PBE run on rhombohedral GaAlSe₃ (R32, rhombohedral) finished: density = 5.100 g/cc, mean NN distance = 2.560 Å, unit cell dimension a = 6.529 Å, cell length c = 17.65 Å, average distance from the Se site to its 4 nearest neighbors = 2.611 Å
PBE+D3 run on Cs2AuInCl6 (Pmn21) finished: electron effective mass = 0.65 m₀
MACE-MPA-0 (machine-learned potential) run on SnSiSe4 (C2), +0.5% biaxial strain in the (001) plane finished: cell volume per atom = 33.4 Å³/atom
PBE run on rhombohedral ScAlN₂ (R3̄m, rhombohedral), -0.5% biaxial strain in the (10-10) plane finished: theoretical band gap = 0.73 eV
MACE-MPA-0 (machine-learned potential) run on rhombohedral HgMg₄S₃Se₂ (R3m, rhombohedral) finished: elastic stiffness constant C44 = 12.62 GPa, Poisson's ratio (Hill) = 0.359, longitudinal wave velocity of the polycrystalline aggregate = 4.426 km/s, isotropic aggregate V_S = 2.075 km/s, Debye temperature Θ_D from the average sound velocity = 236.1 K
PBE run on tetragonal NaAgO (I4/mmm, tetragonal), started as I-4m2 (remark: doubtful: it includes the strain energy of another functional's geometry) finished: total-energy difference E − E_I4/mmm = -0.01 meV per atom
PET-MAD-S 1.6 (machine-learned potential) run on cubic SrMoO3 (Pm-3m) finished: bulk modulus K = 173 GPa
PET-OMAD-S (machine-learned potential) run on monoclinic Mg₂CdZnTe₄ (Cm, monoclinic) finished: cell volume per atom = 32.2 Å³/atom
PBEsol run on cubic TaSTe (F4̄3m, cubic) finished: cell volume per atom = 23.7 Å³/atom
LDA run on orthorhombic TaMoB₄ (Pmmm, orthorhombic) finished: theoretical band gap = 0.00 eV
PBE run on TaNbV2O10 (Pm), +1% biaxial strain in the (100) plane, other dimensions held finished: mean NN distance = 1.789 Å, smallest first-neighbour distance of vanadium = 1.641 Å, maximum first-shell V–neighbour separation r_max = 1.989 Å
PBEsol run on cubic manganese gallium oxide (MnGa₂O₄) (Fd3̄m, cubic), +1.5% uniaxial strain along [110] finished: cell volume per atom = 10.8 Å³/atom
r2SCAN run on tetragonal Sr₂ZrRuO₆ (P4/mmm, tetragonal) finished: density of electronic states g(E) within roughly 0.2 eV on either side of the Fermi level = 0.177 states/eV per atom, near-E_F spin polarization = -99.67 %, maximum spin magnetic moment on a single atom = 1.474 μB
PBEsol run on KCuCrN2 (P-4m2) finished: density of electronic states g(E) within roughly 0.2 eV on either side of the Fermi level = 0.358 states/eV per atom, near-E_F spin polarization = 56.01 %, maximum spin magnetic moment on a single atom = 1.944 μB
r2SCAN run on GdLaPt4 (F-43m) (remark: doubtful) finished: density of electronic states g(E) within roughly 0.2 eV on either side of the Fermi level = 0.322 states/eV per atom, near-E_F spin polarization = -4.79 %
PET-OMAD-S (machine-learned potential) run on tetragonal perovskite barium metatitanate, -1% biaxial strain in the (001) plane finished: cell volume per atom = 12.7 Å³/atom [measured: unstrained BaTiO3 (P4mm): volume 12.81 Å³/atom (298 K, diffraction)]
Stillinger-Weber (force field) run on hexagonal Hg₂SSe (P6₃mc, hexagonal) finished: shear modulus (VRH average) = 21.30 GPa, Hill Young's modulus E_H = 57.09 GPa, elastic stiffness constant C11 = 89.75 GPa, elastic stiffness constant C12 = 46.87 GPa, elastic stiffness constant C13 = 42.13 GPa, elastic stiffness constant C33 = 93.58 GPa
PBEsol run on rhombohedral Y₂Sc₃N₅ (R3̄m, rhombohedral), -2% uniaxial strain along [0001] finished: strain energy per atom = 5.608 meV per atom, uniaxial stress (tension positive) = -7.005 GPa
LDA run on CaPd2As2 (I4/mmm) finished: density of electronic states g(E) within roughly 0.2 eV on either side of the Fermi level = 0.368 states/eV per atom
PBE run on FeB-type titanium monosilicide, at 20 GPa finished: density of electronic states g(E) within roughly 0.2 eV on either side of the Fermi level = 0.265 states/eV per atom
PET-OMat-S (machine-learned potential) run on trigonal GaIn₅P₃As₃ (P3m1, trigonal) finished: bulk modulus K = 53 GPa
PET-OMAD-S (machine-learned potential) run on Hf5Zr2N7 (C2/m), +2% biaxial strain in the (010) plane finished: strain energy per atom = 12.94 meV per atom, mean in-plane stress σ_∥ (positive = tensile) = 8.747 GPa
PBEsol run on rhombohedral Hf₂Ta₃C₅ (R3̄m, rhombohedral) finished: density of electronic states g(E) within roughly 0.2 eV on either side of the Fermi level = 0.271 states/eV per atom, shear modulus (VRH average) = 221.4 GPa, Hill Young's modulus E_H = 535.1 GPa, elastic stiffness constant C11 = 588.4 GPa, elastic stiffness constant C12 = 149.4 GPa, elastic stiffness constant C13 = 179.8 GPa
r2SCAN run on TlSe-type KInS2 (I4/mcm) finished: total (electronic + ionic) dielectric constant = 8.4